Computed values

Measurements on undoped Zn2SiO4 (willemite, R-3) find a band gap of 5.4 eV. We ran HSE on indium substituting for zinc in zinc orthosilicate phase II (1 out of 12) and found that its calculated widest DOS gap near the Fermi level E<sub>F</sub> is 3.992 eV and its calculated E<sub>gap</sub> (HOMO-LUMO) is 0.000 eV.

When ZnSnO3 (R-3) is measured, the optical gap is 3.7 eV (at an unstated temperature, by optical absorption). When ilmenite zinc tin trioxide is calculated with r2SCAN0, the calculated widest DOS gap near the Fermi level E<sub>F</sub> is 4.578 eV and the calculated E<sub>gap</sub> (HOMO-LUMO) is 4.578 eV.

We ran HSE on rhombohedral Mg<sub>3</sub>Pb<sub>4</sub>S<sub>7</sub> (space group R-3m) and found that its calculated widest DOS gap near the Fermi level E<sub>F</sub> is 0.460 eV and its calculated E<sub>gap</sub> (HOMO-LUMO) is 0.460 eV.

We ran DD-RSH-CAM on rhombohedral Cs<sub>3</sub>PS<sub>3</sub> (space group R3m) and found that its calculated widest DOS gap near the Fermi level E<sub>F</sub> is 4.336 eV and its calculated E<sub>gap</sub> (HOMO-LUMO) is 4.336 eV.

When an isolated sheet of Pt<sub>2</sub>SSe<sub>3</sub> is calculated with WC, the calculated widest DOS gap near the Fermi level E<sub>F</sub> is 1.460 eV and the calculated E<sub>gap</sub> (HOMO-LUMO) is 1.460 eV.

When trigonal F<sub>2</sub>O<sub>6</sub>P<sub>2</sub>Sn (space group P-3) is calculated with DFT-LDA, the calculated widest DOS gap near the Fermi level E<sub>F</sub> is 4.525 eV and the calculated E<sub>gap</sub> (HOMO-LUMO) is 4.525 eV.

Measurements on GaAs0.6Sb0.4 (alloy, F-43m) find a band gap of 0.95 eV (298 K, E0 transition; flash-evaporated films and bulk samples, optical measurement). We ran HSE on monoclinic As<sub>3</sub>Ga<sub>5</sub>Sb<sub>2</sub> (space group Cm) and found that its calculated widest DOS gap near the Fermi level E<sub>F</sub> is 0.632 eV and its calculated E<sub>gap</sub> (HOMO-LUMO) is 0.632 eV.

When cobalt substituting for aluminum in YAP (yttrium monoaluminate) (1 out of 8) is calculated with HISS, the calculated widest DOS gap near the Fermi level E<sub>F</sub> is 4.168 eV, the calculated E<sub>gap</sub> (HOMO-LUMO) is 4.168 eV, the net magnetic moment of the simulation cell (spin only) is 4 μB and the largest on-site spin moment is 3.229 μB.

We ran TASK on KBO2 (space group R-3c) and found that its calculated widest DOS gap near the Fermi level E<sub>F</sub> is 7.109 eV and its calculated E<sub>gap</sub> (HOMO-LUMO) is 7.109 eV.

When monoclinic Ag<sub>2</sub>S<sub>5</sub>Sr<sub>2</sub>Zr (space group C2/m) is calculated with r²SCAN, the calculated widest DOS gap near the Fermi level E<sub>F</sub> is 0.616 eV and the calculated E<sub>gap</sub> (HOMO-LUMO) is 0.616 eV.

We ran LAK on the neutral oxygen vacancy (6-fold site) in monoclinic H<sub>3</sub>KO<sub>2</sub> (space group P2<sub>1</sub>/c) (calculated in a cell of 24 atoms) and found that its calculated widest DOS gap near the Fermi level E<sub>F</sub> is 4.872 eV and its calculated E<sub>gap</sub> (HOMO-LUMO) is 4.872 eV.

We ran HSE on Mg2Zn6S7Se (space group P3m1) and found that its calculated widest DOS gap near the Fermi level E<sub>F</sub> is 2.831 eV and its calculated E<sub>gap</sub> (HOMO-LUMO) is 2.831 eV.

We ran MGGAC on indium substituting for silver in orthorhombic Ag<sub>2</sub>O<sub>3</sub> (disilver trioxide) (space group Fdd2) (12.5% In substitution) and found that its calculated widest DOS gap near the Fermi level E<sub>F</sub> is 0.648 eV and its calculated E<sub>gap</sub> (HOMO-LUMO) is 0.648 eV.

When germanium substituting for aluminum in tetragonal Ag<sub>2</sub>AlS<sub>4</sub>Tl (space group I-4) (1 out of 4) is calculated with HSE, the calculated widest DOS gap near the Fermi level E<sub>F</sub> is 1.196 eV.

We ran r2SCAN+D3(BJ) on oxygen substituting for nitrogen (site 3 of 4) in monoclinic InN<sub>8</sub>ScY<sub>6</sub> (space group P2/m) (1 out of 16) and found that its calculated widest DOS gap near the Fermi level E<sub>F</sub> is 0.902 eV and its calculated E<sub>gap</sub> (HOMO-LUMO) is 0.000 eV.

When iodine substituting for selenium in rhombohedral F<sub>2</sub>La<sub>2</sub>OSe (space group R-3m) (1 out of 6) is calculated with HSE (remark: doubtful: a hybrid seldom loses a moment, so this one has probably kept a false state from its start), the calculated widest DOS gap near the Fermi level E<sub>F</sub> is 3.333 eV, the calculated E<sub>gap</sub> (HOMO-LUMO) is 0.000 eV, the net magnetic moment of the simulation cell (spin only) is 0.000 μB and the largest on-site spin moment is 0.000 μB.

When a neutral Si-on-Ge antisite in GeSi2 (space group I41/amd) (30-atom cell) is calculated with RS-DDH, the calculated widest DOS gap near the Fermi level E<sub>F</sub> is 0.922 eV and the calculated E<sub>gap</sub> (HOMO-LUMO) is 0.922 eV.

Experiment gives Al0.2Ga0.8As (alloy, F-43m) a band gap of 1.76 eV (film, low temperature, -400 mV bias, photocurrent onset). When monoclinic AlAs<sub>5</sub>Ga<sub>4</sub> (space group Cm) is calculated with GGA-PBEsol, the calculated widest DOS gap near the Fermi level E<sub>F</sub> is 0.667 eV and the calculated E<sub>gap</sub> (HOMO-LUMO) is 0.667 eV.

In the lab, CuAlS2 (I-42d) shows a band gap of 3.5 eV (chalcopyrite, direct). When chalcopyrite copper aluminum sulfide (space group I-42d) is calculated with HSE, the calculated widest DOS gap near the Fermi level E<sub>F</sub> is 3.180 eV and the calculated E<sub>gap</sub> (HOMO-LUMO) is 3.180 eV.

We ran r²SCAN on arsenic substituting for selenium (site 1 of 2) in monoclinic AuBiOSe (space group P2<sub>1</sub>) (1 out of 8) and found that its calculated widest DOS gap near the Fermi level E<sub>F</sub> is 0.352 eV and its calculated E<sub>gap</sub> (HOMO-LUMO) is 0.000 eV.

When a neutral Li interstitial in AuGa5Te8 (space group P-42m) (28-atom cell) is calculated with GGA-PBEsol, the calculated widest DOS gap near the Fermi level E<sub>F</sub> is 0.215 eV and the calculated E<sub>gap</sub> (HOMO-LUMO) is 0.000 eV.

We ran HISS on orthorhombic CuMoO<sub>4</sub> (copper(II) molybdate) (space group Cmcm) (remark: doubtful) and found that its calculated widest DOS gap near the Fermi level E<sub>F</sub> is 4.432 eV.

In experiments on In0.5Al0.5P (zincblende random alloy, F-43m), the smallest direct gap is 2.6 eV (film, low-temperature optical absorption). We ran TASK on a neutral oxygen interstitial defect in orthorhombic AlInP<sub>2</sub> (space group Pmm2) (calculated in a cell of 24 atoms) and found that its calculated widest DOS gap near the Fermi level E<sub>F</sub> is 2.220 eV and its calculated E<sub>gap</sub> (HOMO-LUMO) is 2.220 eV.

Experiment gives Ba2WO5 (Pnma) a band gap of 3.9 eV (powder, UV-vis diffuse reflectance). We ran HSE on Ba2WO5 (space group Pnma) and found that its calculated widest DOS gap near the Fermi level E<sub>F</sub> is 4.310 eV and its calculated E<sub>gap</sub> (HOMO-LUMO) is 4.310 eV.